DFT results

Calculations on fcc Pd with HSE06+D3 yield a net magnetization of 0.48 μ_B/atom.
In the lab, K3Mo10O30 (C2/m) shows a volume of 14.08 Å³/atom (diffraction). With SCAN, we obtain for potassium blue bronze (K3Mo10O30) a volume of 14.1 Å^3/atom.
When CuB2O4 (I-42d) is measured, the static permittivity is 5.3 (tetragonal, ceramic, 293 K, terahertz time domain spectroscopy). With PBE+D3, we obtain for CuB2O4 in I-42d, no. 122 a total (electronic + ionic) dielectric constant of 7.7.
When CdSe (P63mc) is measured, the electronic permittivity is 6.4. With r²SCAN, we obtain for wurtzite CdSe an ε_inf of 6.39.
In experiments on MnMoO4 (C2/m), the formation enthalpy is -284.8 kcal/mol (298 K, solution calorimetry). With vdW-DF2, we obtain for α-MnMoO4 a ΔHf of -2.20 eV atom⁻¹.
With optB88-vdW, we obtain for smithsonite (ZnCO3) a second-order elastic constant C33 of 152 GPa, a second-order elastic constant C44 of 41.9 GPa and a second-order elastic constant C66 of 68.4 GPa.
Experiment gives PbWO4 (I41/a) an electronic permittivity of 4.3 (single crystal, in the basal plane, 293 K, infrared reflectivity oscillator fit). With RPBE, we obtain for scheelite-type PbWO4 an ε_inf of 4.49.
Experimentally, TiOCl (Pmmn) has a formation enthalpy of -761.5 kJ/mol (FeOCl type, 298 K). With optB88-vdW, we obtain for TiOCl in Pmmn, no. 59 a ΔHf of -2.59 eV atom⁻¹.
When Os (P63/mmc) is measured, the shear modulus is 275.2 GPa (single crystal, Hill average of measured single-crystal constants), the Young's modulus is 675.2 GPa (single crystal, Hill average of measured single-crystal constants), the Poisson's ratio is 0.25 (hexagonal, 293 K), the C11 is 749.5 GPa (single crystal, 300 K), the C12 is 229.9 GPa (single crystal, 300 K) and the C13 is 217.8 GPa (single crystal, 300 K). Calculations on Os in P63/mmc with vdW-DF2 yield a shear modulus (isotropic average) of 210 GPa, an effective isotropic Young modulus Y of 517 GPa, a Poisson's ratio (polycrystalline average) of 0.232, a second-order elastic constant C11 of 590 GPa, a second-order elastic constant C12 of 176 GPa and a second-order elastic constant C13 of 177 GPa.
With HSE06, we obtain for BaSn5 in P6/mmm, no. 191 a ΔHf of -0.28 eV atom⁻¹.
With revPBE, we obtain for delafossite PdCrO2 (remark: in its own antiferromagnetic order) a net magnetization of 0.00 μ_B/atom.
Measurements on Na2In2GeSe6 (Cc) find a volume of 28.33 Å³/atom (293 K, diffraction). With B3LYP, we obtain for Na2In2GeSe6 in Cc, no. 9 a volume of 31.4 Å^3/atom.